{"formula": "Zn2GaAl3O8", "sg": "Cm", "xc": "DFT-LDA", "calculated lowest direct band-gap energy E_dir [eV]": 2.277}
{"formula": "Ge2SSe", "sg": "Pmn21", "xc": "GW (G₀W₀@PBE)", "calculated lowest direct band-gap energy E_dir [eV]": 1.427, "observed": "Ge2SSe (alloy, Pnma): smallest direct gap = 1.38 eV (polarised absorption and photoreflectance)"}
{"formula": "PbSiC2", "sg": "P3m1", "xc": "GW (G₀W₀@PBE)", "calculated lowest direct band-gap energy E_dir [eV]": 0.936}
{"formula": "Li2TaNbO6", "sg": "R-3", "xc": "GGA-PBEsol", "calculated lowest direct band-gap energy E_dir [eV]": 2.972}
{"formula": "ZnIn2Se4", "sg": "I-4", "case": "+1% biaxial strain in the (001) plane", "xc": "GGA-PBE", "calculated lowest direct band-gap energy E_dir [eV]": 0.993, "observed": "unstrained ZnIn2Se4 (thiogallate, I-4): smallest direct gap = 1.82 eV (300 K, optical)"}
{"formula": "Ga2AlN3", "sg": "P3m1", "xc": "PBE0@PBE", "calculated lowest direct band-gap energy E_dir [eV]": 4.333, "observed": "Ga2AlN3 (alloy, P63mc): band gap = 4.09 eV (film, photoluminescence peak)"}
{"formula": "La3ScO6", "sg": "P3m1", "case": "on the lattice of La3GdO6", "xc": "PBE0", "calculated lowest direct band-gap energy E_dir [eV]": 5.874}
{"formula": "Cd2SSe", "sg": "P-4m2", "xc": "mBJ", "calculated lowest direct band-gap energy E_dir [eV]": 2.136}
{"formula": "Ba2ZrTiO6", "sg": "P4/mmm", "case": "-1% biaxial strain in the (001) plane", "xc": "GGA-PBE", "calculated lowest direct band-gap energy E_dir [eV]": 2.284}
{"formula": "LiNa2CuTe2", "sg": "P-6m2", "xc": "HSEsol", "calculated lowest direct band-gap energy E_dir [eV]": 1.816}
{"formula": "GeHf3O8", "sg": "C2", "xc": "HSE", "calculated lowest direct band-gap energy E_dir [eV]": 5.977}
{"formula": "β-Li3PO4", "sg": "Pmn21", "case": "-1.5% biaxial strain in the (100) plane", "xc": "HSE06@PBE", "calculated lowest direct band-gap energy E_dir [eV]": 7.958, "observed": "unstrained Li3PO4 (γ, Pnma): band gap = 8.0 eV (single crystal)"}
{"formula": "GeSi2N4", "sg": "R3m", "case": "+3.6% biaxial strain in the (11-20) plane, other dimensions held", "xc": "DFT-LDA", "calculated lowest direct band-gap energy E_dir [eV]": 2.160}
{"formula": "Ga4Al2PAs5", "sg": "Cm", "case": "+3% biaxial strain in the (100) plane, other dimensions held", "xc": "PBE0@PBE", "calculated lowest direct band-gap energy E_dir [eV]": 1.790}
{"formula": "SnGe5N8", "sg": "Pm", "case": "+2.4% biaxial strain in the (001) plane", "xc": "PBE0@PBE", "calculated lowest direct band-gap energy E_dir [eV]": 3.491}
{"formula": "Ge2ZrSnO6", "sg": "R3m", "case": "at 9 GPa", "xc": "GGA-PBEsol", "calculated lowest direct band-gap energy E_dir [eV]": 2.717}
{"formula": "Na2HCl", "sg": "R-3m", "case": "-2.4% biaxial strain in the (0001) plane", "xc": "PBE0@PBE", "calculated lowest direct band-gap energy E_dir [eV]": 6.060}
{"formula": "BiSbSe3", "case": "nanosheet", "xc": "PBE+D3", "calculated lowest direct band-gap energy E_dir [eV]": 1.072}
{"formula": "hexagonal La2O2S", "case": "+1.2% biaxial strain in the (11-20) plane", "xc": "optB88-vdW", "calculated lowest direct band-gap energy E_dir [eV]": 3.333}
{"formula": "chalcopyrite-type CuPN2", "xc": "DFT-LDA", "calculated lowest direct band-gap energy E_dir [eV]": 2.095}
{"formula": "Li2NbSbO6", "sg": "R3", "xc": "GGA-PBE", "calculated lowest direct band-gap energy E_dir [eV]": 2.970}
{"formula": "Pb2ZrTiO6", "sg": "P4/mmm", "xc": "PBE0", "calculated lowest direct band-gap energy E_dir [eV]": 3.582}
{"formula": "GeTe", "case": "nanosheet", "xc": "GGA-PBEsol", "calculated lowest direct band-gap energy E_dir [eV]": 0.884}
{"formula": "RbSnBr3", "sg": "Pm-3m", "xc": "PBE0", "calculated lowest direct band-gap energy E_dir [eV]": 2.136}